First-principles data

According to a Pourbaix diagram (r2SCAN, with tabulated energies of ions and oxides), triclinic Mg₂ScRuO₆ (space group P1̄) (pH: 7) has a Pourbaix decomposition energy at pH 7 and 1.23 V of 0.16 eV per atom, a proportion of atoms other than O and H forming aqueous or gaseous species at 1.23 V and pH 7 of 50 % and a volume of oxygen-bearing solid decomposition products relative to the original volume at 1.23 V and pH 7 of 0.6.
According to a Pourbaix diagram (r2SCAN, with tabulated energies of ions and oxides), delafossite CuRhO2 (space group R-3m) (pH: 7) has a Pourbaix decomposition energy at pH 7 and 1.23 V of 0.23 eV per atom, a proportion of atoms other than O and H forming aqueous or gaseous species at 1.23 V and pH 7 of 0.0 % and a volume of oxygen-bearing solid decomposition products relative to the original volume at 1.23 V and pH 7 of 1.1.
At the a Pourbaix diagram (r2SCAN, with tabulated energies of ions and oxides) level, Sr$_{2}$NiMnO$_{6}$ (space group P-3m1) (pH: 7) shows a Pourbaix decomposition energy at pH 7 and 1.23 V of 0.24 eV per atom, a proportion of atoms other than O and H forming aqueous or gaseous species at 1.23 V and pH 7 of 50 % and a volume of oxygen-bearing solid decomposition products relative to the original volume at 1.23 V and pH 7 of 0.4.
According to a Pourbaix diagram (r2SCAN, with tabulated energies of ions and oxides), Y$_{3}$AlO$_{6}$ (space group Cmc2$_{1}$) (pH: 7) has a Pourbaix decomposition energy at pH 7 and 1.23 V of 0.14 eV per atom, a proportion of atoms other than O and H forming aqueous or gaseous species at 1.23 V and pH 7 of 75 % and a volume of oxygen-bearing solid decomposition products relative to the original volume at 1.23 V and pH 7 of 0.4.
At the a Pourbaix diagram (r2SCAN, with tabulated energies of ions and oxides) level, Ba$_{4}$Cu$_{3}$WO$_{12}$ (space group R-3m) (pH: 7) shows a Pourbaix decomposition energy at pH 7 and 1.23 V of 0.26 eV per atom, a proportion of atoms other than O and H forming aqueous or gaseous species at 1.23 V and pH 7 of 62 % and a volume of oxygen-bearing solid decomposition products relative to the original volume at 1.23 V and pH 7 of 0.2.
According to a Pourbaix diagram (r2SCAN+rVV10, with tabulated energies of ions and oxides), Rb$_{2}$NaGdCl$_{6}$ (space group P2$_{1}$/c) (pH: 7) has a Pourbaix decomposition energy at pH 7 and 1.23 V of 0.46 eV per atom, a proportion of atoms other than O and H forming aqueous or gaseous species at 1.23 V and pH 7 of 100 % and a volume of oxygen-bearing solid decomposition products relative to the original volume at 1.23 V and pH 7 of 0.0.
According to a Pourbaix diagram (r2SCAN, with tabulated energies of ions and oxides), KBe$_{4}$SbO$_{7}$ (space group P6$_{3}$mc) (pH: 7) has a Pourbaix decomposition energy at pH 7 and 1.23 V of 0.02 eV per atom, a proportion of atoms other than O and H forming aqueous or gaseous species at 1.23 V and pH 7 of 33 % and a volume of oxygen-bearing solid decomposition products relative to the original volume at 1.23 V and pH 7 of 0.5.